DFT results

Task: estimate the DFT-HSE06 result for TaNbAsP (space group Pm) (2 + 2 superlattice).
Answer: calculated band gap 0.00 eV

Q: What does PET-MAD-S 1.6 (machine-learned potential) give for VW2Si3C6 (space group #156)?
A: The energy of formation is 0.08 eV per atom.

Task: estimate the DFT-HSE06 result for ZnSnAsP (space group #81) (periodic 2/2 multilayer).
Answer: density 5.003 g/cm³, mean distance to the nearest neighbour 2.459 Å, lattice constant a 5.770 Å, lattice constant c 11.56 Å, mean distance from P to its 4 nearest neighbours 2.470 Å and mean distance from As to its 4 nearest neighbours 2.536 Å

Q: What does DFT-HSE06 give for the ruthenium nitride RuN2 (space group #58)?
A: The bulk modulus is 320 GPa.
Measurements on it find a bulk modulus of 330 GPa (equation of state).

Q: What does DFT-HSE06 give for Hf2CrCd intermetallic (space group #123)?
A: The calculated band gap is 0.00 eV.

Task: estimate the SevenNet-0+D3(BJ) (machine-learned potential) result for the barium gallium antimonide BaGaSb (space group #156) (remark: doubtful: it relaxed to a cell whose proportions differ from the given one's by over 8%).
Answer: energy of formation -0.72 eV per atom

Q: What does DFT-PBEsol give for L12 TmAl3?
A: The density of states within about 0.4 eV of the Fermi level is 2.034 states/eV per atom, the spin polarisation near the Fermi level is -83.86 % and the largest spin moment on one atom is 1.316 μB.

Task: estimate the AM05 result for MnCo2 intermetallic (space group #227).
Answer: density of states within about 0.4 eV of the Fermi level 1.057 states/eV per atom, spin polarisation near the Fermi level -53.22 % and largest spin moment on one atom 3.443 μB

Q: What does DFT-r2SCAN give for the scandium boride Sc2B (space group #227)?
A: The density is 2.613 g/cm³, the mean distance to the nearest neighbour is 2.392 Å, the lattice constant a is 10.08 Å and the mean distance from B to its 6 nearest neighbours is 2.392 Å.

Task: estimate the MS1 result for the scandium telluride Sc2Te3 (space group #109).
Answer: volume 44.7 Å³ per atom
Measurements on Sc2Te3 (Fddd) find a volume of 29.41 Å³/atom (298 K, diffraction).

Q: What does DFT-PBEsol give for ScInN2 (space group Pmn21) (2 + 2 superlattice)?
A: The mean electronic relative permittivity is 6.975 and the long-wavelength refractive index (mean over directions) is 2.641.

Task: estimate the PET-MAD-S 1.6 (machine-learned potential) result for AlSiSb (space group #156).
Answer: elastic Debye temperature 337.1 K

Task: estimate the DFT-PBEsol result for MnCo intermetallic (space group #63).
Answer: energy of formation -0.01 eV per atom

Task: estimate the DFT (LDA) result for the calcium palladium aluminum silicide CaPdAlSi (space group #160).
Answer: density of states within about 0.4 eV of the Fermi level 0.449 states/eV per atom

Q: What does DFT-r2SCAN give for an ultrathin sheet of SnAt2 (parallel bilayer, At-on-Sn stacking)?
A: The ionization potential is 5.46 eV.

Q: What does DFT-r2SCAN give for La4Pd4CuAg intermetallic (space group #47) (periodic 1/1 multilayer)?
A: The energy of formation is -0.66 eV per atom.

Task: estimate the DFT-r2SCAN result for ordered Mg0.5Hg0.5S (space group #122).
Answer: mean electron mass 0.21 electron masses

Q: What does CHGNet 0.3.0 (machine-learned potential) give for Sc2VPO8 (space group #119) (periodic 1/1 multilayer)?
A: The volume is 11.5 Å³ per atom.

Task: estimate the DFT (LDA) result for the tin antimonide SnSb (space group #53) (periodic 4/4 multilayer).
Answer: volume 27.1 Å³ per atom
In experiments on SnSb (Fm-3m), the volume is 28.79 Å³/atom (diffraction).

Task: estimate the SevenNet-l3i5+D3(BJ) (machine-learned potential) result for the indium gallium selenide InGaSe3 (space group #160).
Answer: volume 25.5 Å³ per atom

Q: What does DFT-PBEsol give for SrIrRhB2 (space group P2/c) (2 + 2 superlattice)?
A: The volume is 15.0 Å³ per atom.

Q: What does PET-OMat-S (machine-learned potential) give for Pd2AlGa (space group P4/mmm) (2 + 2 superlattice)?
A: The bulk modulus is 135 GPa.

Task: estimate the r2SCAN+rVV10 result for MnNiSeS (space group #25) (periodic 1/1 multilayer).
Answer: reflectance at 589 nm 41.31 %, refractive index at 589 nm 2.430, extinction coefficient at 589 nm 2.190, refractive index at 193 nm 1.623 and extinction coefficient at 193 nm 1.408

Task: estimate the SevenNet-0 (machine-learned potential) result for Zn2Cd2S2SeTe (space group C2) (1 + 1 superlattice).
Answer: bulk modulus 50 GPa

Q: What does AM05 give for VRu2Zn intermetallic (space group #123)?
A: The density of states within about 0.4 eV of the Fermi level is 0.716 states/eV per atom.

Q: What does rev-vdW-DF2 give for AlGaB2N3Sb (space group R3m) (1 + 1 superlattice)?
A: The volume is 11.5 Å³ per atom.

Task: estimate the HSE06+D3 result for an ultrathin sheet of MgSnSi2O6.
Answer: lattice constant a 4.744 Å, mean distance to the nearest neighbour 1.823 Å and height between the outermost atoms 3.582 Å

Task: estimate the DFT-r2SCAN result for IrCo2Ni2 intermetallic (space group #85) (periodic 2/2 multilayer).
Answer: density of states within about 0.4 eV of the Fermi level 0.986 states/eV per atom, spin polarisation near the Fermi level -51.13 % and largest spin moment on one atom 1.924 μB

Task: estimate the DFT-PBEsol result for the chromium molybdenum phosphide CrMoP2 (space group #164) (periodic 3/3 multilayer).
Answer: energy of formation -0.64 eV per atom

Task: estimate the rigid-ion Morse (force field) result for Ca2SiGeO6 (space group R-3m) (2 + 2 superlattice).
Answer: volume 10.1 Å³ per atom

Task: estimate the PBEsol+DMFT result for δ′-NbN (space group P63/mmc).
Answer: largest lasting moment of a d shell in the paramagnet 0.000 μB, largest instantaneous moment of a d shell 1.566 μB and mass enhancement of the quasiparticles 1.072

Task: estimate the TM result for AsTe (space group #225).
Answer: density of states within about 0.4 eV of the Fermi level 0.505 states/eV per atom